cubic La2O3 in Ia-3 was studied in r²SCAN+D3(BJ), where its volume equals 18.3 Å³/atom. Experimentally, it has a volume of 18.62 Å³/atom (diffraction).
Within SevenNet-l3i5 (machine-learned potential), PtPd2NiSi4 in Pm (+1.5% biaxial strain in the (001) plane) is found to have a volume of 14.6 Å³/atom.
cubic diamond (carbon) ((001) plane strained biaxially by +3.6%, remaining dimensions unchanged) was studied in PBEsol, where its mean distance to the nearest neighbour equals 1.575 Å, its shortest distance from C to its first shell of neighbours equals 1.575 Å and its longest distance from C to its first shell of neighbours equals 1.575 Å.
Within rev-vdW-DF2, trigonal ZrSnSe4 in P-3m1, no. 164 (biaxially strained by +2% in the (0001) plane) is found to have a calculated smallest direct gap of 1.000 eV.
beta-titanium was studied in MEAM (force field), where its energy relative to the fcc structure equals -24.42 meV/atom.
Within PBE, CdZnTe2 in R3m (-1% uniaxial strain along [11-20]) is found to have a calculated smallest direct gap of 0.587 eV.
Within PBE, orthorhombic WNb2CN2 in Immm, no. 71 is found to have a formation energy of -0.54 eV/atom.
Within PBEsol, monoclinic HZO in P2_1/m, no. 11 (uniaxial [100] strain of +1%) is found to have an energy relative to the unstrained cell of 0.879 meV/atom and a uniaxial stress, positive in tension of 2.955 GPa.
Within MACE-MPA-0 (machine-learned potential), orthorhombic TaNb3N4 in Pmm2, no. 25 is found to have a lowest optical phonon at the zone centre (negative if imaginary) of 90.21 cm⁻¹.
A sheet of GeBiSbS4 (+1% uniaxial strain in its plane, at right angles to a shortest lattice vector) was studied in rev-vdW-DF2, where its mean distance to the nearest neighbour equals 2.676 Å, its height between the outermost atoms equals 10.08 Å, its shortest distance from S to its first shell of neighbours equals 2.519 Å, its longest distance from S to its first shell of neighbours equals 3.148 Å and its transverse strain in the plane equals -0.285 %.
cubic TiAg in Pm-3m, no. 221 was studied in PBE, where its density equals 7.311 g/cm³, its mean distance to the nearest neighbour equals 2.843 Å, its lattice constant a equals 3.283 Å and its mean distance from the Ti site to its 8 nearest neighbours equals 2.843 Å.
orthorhombic TaW3S8 in Pmm2, no. 25 (biaxially strained by -1% in the (010) plane) was studied in r²SCAN+D3(BJ), where its lattice constant a equals 3.178 Å, its lattice constant b equals 12.30 Å, its lattice constant c equals 5.510 Å, its density equals 7.623 g/cm³, its mean distance to the nearest neighbour equals 2.407 Å and its shortest distance from W to its first shell of neighbours equals 2.402 Å.